{"compound": "MnFe2PdNi8", "space_group": "Pmmm", "method": "WC", "magnetic moment [μ_B/atom]": 1.22}
{"compound": "Co3Cu3Al2", "space_group": "R-3m", "method": "PBE", "magnetic moment [μ_B/atom]": 0.37}
{"compound": "Ca2CuFeO4", "space_group": "P4/mmm", "system": "+1.2% isotropic strain within the (001) plane", "method": "PBE+rVV10L", "magnetic moment [μ_B/atom]": 0.43}
{"compound": "Fe3CoPtNi", "space_group": "P3m1", "system": "-2.25% biaxial strain in the (0001) plane", "method": "r2SCAN", "magnetic moment [μ_B/atom]": 1.80}
{"compound": "YCrO3", "space_group": "Pnma", "system": "+3.6% shear strain between [100] and [001]", "method": "PBEsol", "remark": "not the ground state", "magnetic moment [μ_B/atom]": 0.60}
{"compound": "VPtS2Se2", "system": "sheet", "method": "r2SCAN+rVV10", "magnetic moment [μ_B/atom]": 0.17}
{"compound": "Mn4Ni3Pd", "space_group": "Im-3m", "system": "external pressure of 8 GPa", "method": "LDA", "magnetic moment [μ_B/atom]": 0.00}
{"compound": "Cs3MgCo2F9", "space_group": "P63/mmc", "method": "PBE+U", "magnetic moment [μ_B/atom]": 0.40}
{"compound": "TiCo2Pd", "space_group": "P4mm", "method": "PBEsol", "magnetic moment [μ_B/atom]": 0.89}
{"compound": "cubic perovskite monostrontium ruthenate", "method": "PBE+rVV10L", "magnetic moment [μ_B/atom]": 0.37, "experimental value": "SrRuO3 (orthorhombic distorted perovskite (GdFeO3 type), Pnma): saturation moment per atom = 0.28 μB (high-field magnetization)"}
{"compound": "K2Pd3CrO6", "space_group": "R-3m", "method": "r2SCAN", "magnetic moment [μ_B/atom]": 0.17}
{"compound": "Mo4Co3", "space_group": "R3", "system": "external pressure of 10 GPa", "method": "PBE", "remark": "doubtful", "magnetic moment [μ_B/atom]": 0.09}
{"compound": "MnCdSeTe", "space_group": "P3m1", "method": "PBE", "magnetic moment [μ_B/atom]": 1.22}
{"compound": "Mn2NiGaAl4", "space_group": "Pmmm", "method": "r2SCAN", "magnetic moment [μ_B/atom]": 0.71}
{"compound": "Ba2TiFeO6", "space_group": "P4/mmm", "method": "WC", "magnetic moment [μ_B/atom]": 0.35}
{"compound": "In2MnFeO6", "space_group": "P-6m2", "method": "LDA", "magnetic moment [μ_B/atom]": 0.86}
{"compound": "VSn3S7Se", "space_group": "P3m1", "method": "HSE03", "magnetic moment [μ_B/atom]": 0.08}
{"compound": "CoSiO3", "space_group": "R-3", "method": "r2SCAN", "magnetic moment [μ_B/atom]": 0.00}
{"compound": "MnRuCo2Pb2", "space_group": "P-3m1", "system": "uniaxially strained by +1.5% along [1-100]", "method": "PBE", "magnetic moment [μ_B/atom]": 0.94}
{"compound": "CsCl-type MnPd", "system": "+2% [001] uniaxial strain, lateral dimensions fixed", "method": "PBEsol", "magnetic moment [μ_B/atom]": 0.00}
{"compound": "Hf2NbTiO8", "space_group": "P-42m", "system": "-0.75% biaxial strain in the (001) plane", "method": "LDA", "magnetic moment [μ_B/atom]": 0.00}
{"compound": "MoVS4", "space_group": "P-6m2", "system": "+1% biaxial strain in the (0001) plane", "method": "LDA", "magnetic moment [μ_B/atom]": 0.07}
{"compound": "iron dichloride", "space_group": "R-3m", "system": "+0.75% isotropic strain within the (0001) plane", "method": "rev-vdW-DF2", "magnetic moment [μ_B/atom]": 1.33, "experimental value": "unstrained FeCl2 (R-3m): saturation moment per atom = 1.467 μB (single crystal, in a saturating field, 4.2 K, saturation magnetisation above the metamagnetic transition)"}
{"compound": "La2CoTiO6", "space_group": "P4/mmm", "method": "PBEsol", "magnetic moment [μ_B/atom]": 0.04}